Simulation summary

At the WC level, NiAs-type chromium antimonide (-1% uniaxial strain along [11-20]) shows a net magnetization of 1.39 Bohr magnetons per atom.
According to DFT (PBE), Fe (space group Fm-3m) (spins alternating (001) planes) (remark: doubtful) has a net magnetization of 0.00 Bohr magnetons per atom. Measurements on Fe (bcc, Im-3m) find a saturation moment per atom of 2.2 μB (0 K).
At the DFT-LDA level, L10 MnGa shows a net magnetization of 1.12 Bohr magnetons per atom.
At the DFT-LDA level, RhCo3 (space group P-6m2) shows a net magnetization of 0.00 Bohr magnetons per atom.
At the r2SCAN meta-GGA level, BiVTe₄ (space group P6̄m2, #187) (on the lattice of BiTaTe4) shows a net magnetization of 0.19 Bohr magnetons per atom.
At the r2SCAN meta-GGA level, VTa₂NbSe₈ (space group Pmmm, #47) shows a net magnetization of 0.18 Bohr magnetons per atom.
At the revPBE level, a two-dimensional crystal of CrFeBr₆ (+1.6% biaxial strain in its plane) (remark: not the ground state) shows a net magnetization of 1.00 Bohr magnetons per atom.
According to WC, Fe₃Co₂Ni (space group Cmmm, #65) (+3% biaxial strain in the (001) plane) has a net magnetization of 2.12 Bohr magnetons per atom.
At the DFT (PBEsol) level, PdCo₃ (space group R3̄m, #166) (-2.25% biaxial strain in the (0001) plane, other dimensions held) shows a net magnetization of 1.33 Bohr magnetons per atom.
According to DFT (PBE), IrCo₂ (space group P3̄m1, #164) (at 5 GPa) (remark: not the ground state) has a net magnetization of 1.10 Bohr magnetons per atom.
At the PBE+U level, Na6Li2CrO6 (space group R-3) shows a net magnetization of 0.13 Bohr magnetons per atom.
According to DFT (PBE), EuGa₄ (space group I4/mmm, #139) (+1.5% biaxial strain in the (001) plane) has a net magnetization of 1.37 Bohr magnetons per atom. Experiment gives unstrained EuGa4 (BaAl4-type tetragonal, I4/mmm) a saturation moment per atom of 1.4 μB (single crystal, in a saturating field, 2 K, isothermal magnetisation).